Simulation summary

HSE06 hybrid DFT gives Li2GeWO6 in P4/m a calculated band gap of 2.97 eV.
HSE03 gives rhombohedral ordered CdS0.5Se0.5 in R3m a calculated band gap of 1.49 eV.
HSE06@PBE predicts that monoclinic ordered WSe1.75Te0.25 in Pm ((001)-plane biaxial strain: +1.6%) has a calculated band gap of 1.15 eV.
HSE06@PBE gives a 2D sheet of WSeTe (+2.25% uniaxial strain along the shortest lattice vector, other dimensions fixed) a calculated band gap of 1.82 eV.
GGA-PBEsol gives trigonal GeSi14C in P3m1 (+1.6% strain applied along the [11-20] axis) a calculated band gap of 0.00 eV.
HSE06@PBE predicts that orthorhombic CaPbZr2O6 in Pmm2 has a calculated band gap of 4.65 eV.
HSE06 hybrid DFT predicts that orthorhombic ZnTe2O5 in Pbcn has a calculated band gap of 3.32 eV.
HSE06@PBE gives monoclinic KLaC2O6 in Cm ((001)-plane biaxial strain: +3%) (remark: doubtful) a calculated band gap of 7.72 eV.
GGA-PBE gives CuBi in P63/mmc (+1.2% uniaxial strain along [1-100]) a calculated band gap of 0.00 eV. When unstrained CuBi (NiAs type, P63/mmc) is measured, the band gap is 0 eV (a metal, no gap).
HSE06@PBE gives rhombohedral ordered Ga0.5In0.5N in R-3m ((0001)-plane biaxial strain: -3.6%) a calculated band gap of 1.87 eV. When Ga0.5In0.5N (alloy, wurtzite, P63mc) is measured, the band gap is 1.75 eV (film, 295 K, optical absorption).
GW (G0W0 from PBEsol) gives fluorite hafnium oxide (P = 6 GPa) a calculated band gap of 5.41 eV. As measured, HfO2 (P21/c) at ambient pressure has a band gap of 5.9 eV.
r2SCAN meta-GGA gives tetragonal RuAl2 in I4/mmm (-1% strain applied along the [100] axis) a calculated band gap of 0.00 eV. As measured, unstrained RuAl2 (Fddd) has a band gap of 0.3 eV (polycrystal, 95% dense, Arrhenius fit of resistivity above 500 K).
r2SCAN meta-GGA predicts that hexagonal close-packed rhenium ((11-20)-plane biaxial strain: +3%) has a calculated band gap of 0.00 eV. Measurements on unstrained Re (P63/mmc) find a band gap of 0 eV (a metal, no gap).
GGA-PBEsol gives BaZnOS in Cmcm a calculated band gap of 2.15 eV. In experiments on it, the optical gap is 3.9 eV (give or take 0.3, at an unstated temperature, by diffuse-reflectance spectroscopy).
HSEsol predicts that tetragonal titanium dioxide in P42/mnm (with the lattice vectors of GeO2) has a calculated band gap of 3.43 eV. Experimentally, unstrained TiO2 (rutile, P42/mnm) has a band gap of 3.0 eV.
r2SCAN meta-GGA gives wurtzite aluminum antimonide in P63mc a calculated band gap of 1.38 eV. Measurements on AlSb (F-43m) find a band gap of 1.62 eV (300 K).
PBE+D3(BJ) predicts that InGa4N5 in R3m has a calculated band gap of 0.78 eV. In experiments on In0.20Ga0.80N (alloy, P63mc), the band gap is 2.4 eV (film, 298 K, n-type, corrected for Fermi energy using interpolated electron mass, resonant Raman scattering).
GW (G0W0 from PBE) gives tetragonal ordered AlP0.5As0.5 in P-4m2 (under +1.5% shear between [001] and [110]) a calculated band gap of 2.07 eV.
HSE06@PBE gives brownmillerite barium indate a calculated band gap of 2.29 eV. Experimentally, Ba2In2O5 (Ima2) has an optical gap of 2.94 eV (at an unstated temperature, by diffuse reflectance spectroscopy, on a polycrystal).
LDA (VWN) gives 2H-WSe2 in P63/mmc (at 2 GPa) a calculated band gap of 0.80 eV. Measurements on WSe2 (layer-type, P63/mmc) at ambient pressure find a band gap of 1.2 eV.
PBE+D3(BJ) predicts that Na2FCl in P4/mmm has a calculated band gap of 5.23 eV.
DFT-LDA gives hexagonal NaMgP in P63mc ((0001)-plane biaxial strain: +1.5%) a calculated band gap of 0.88 eV.
HSE06@PBE predicts that AgTaO3 in P4/mbm (on the lattice of NaTaO3) has a calculated band gap of 3.53 eV.
rSCAN predicts that tetragonal In2MnSnTe4 in I-42m has a calculated band gap of 0.00 eV.
HSE06@PBE predicts that CsCl-type cesium bromide in Pm-3m (P = 1.5 GPa) has a calculated band gap of 5.84 eV. In the lab, CsBr (Pm-3m) at ambient pressure shows a band gap of 7.5 eV (mean value).
PBE0@PBE predicts that Sn2S3Se in P3m1 (at 2 GPa) has a calculated band gap of 1.91 eV.
AM05 predicts that YScIn2N4 in R-3m has a calculated band gap of 1.86 eV.
GW (G0W0 from PBEsol) gives CuAu-ordered Ga0.5Al0.5N a calculated band gap of 4.10 eV.
GGA-PBE gives CuAu-ordered In0.5Ga0.5P a calculated band gap of 0.76 eV. In the lab, In0.5Ga0.5P (phase not stated) shows a band gap of 1.83 eV (p-type layer in tandem cell).
GGA-PBEsol predicts that monoclinic ZrSi7C8 in Pm has a calculated band gap of 1.50 eV.
HSEsol predicts that Rb2NiTe2 in Immm (+1.5% shear strain between [100] and [010]) (remark: doubtful: the k-points may have missed a band edge, or a crossing of bands) has a calculated band gap of 1.30 eV.
HSEsol predicts that nickel orthosilicate spinel (moments aligned ferromagnetically) has a calculated band gap of 4.33 eV.